Simulation summary

W7HgTeSe [P4/nmm]; r2SCAN+rVV10; net magnetization: 0.00 μ_B/atom
ZnBe4PoTe4 [R3m], interstitial H; r2SCAN+rVV10, against HSE06's band edges; H⁺ interstitial formation energy at the valence band edge: 2.01 eV
NaSr3Ir2Ta2O12 [R-3]; r2SCAN; E_f: -2.52 eV/atom
Cr7Pb8PoO32 [P1]; r2SCAN; theoretical density: 6.30 g/cc; E_hull (compound itself excluded from the hull): 43 meV atom⁻¹; E_coh: 4.55 eV/atom
Cu2Al2TeS3 [C2]; r2SCAN; energy separation to the next conduction band at the CBM: 0.98 eV; minimum energy spacing between the highest and second-highest valence bands near the band edge: 0.08 eV; hole effective mass in the lightest direction: 0.46 m_e; largest principal effective mass of holes: 3.00 m_e; energy separation between the VBM and the opposite-spin valence band edge: 0.00 eV; separation ΔE between the top valence band and the next lower band at the hole band edge: 0.12 eV
TlSbO3 [R3m]; r2SCAN+rVV10; average volume per atom: 14.6 Å3/atom; vs measured: TlSbO3 (P6322): volume = 17.40 Å³/atom (diffraction)
Sn15MoGe8Si7As [P1]; r2SCANh; theoretical bandgap: 0.11 eV
Ga7Se10 [R32]; r2SCAN; compression modulus: 25 GPa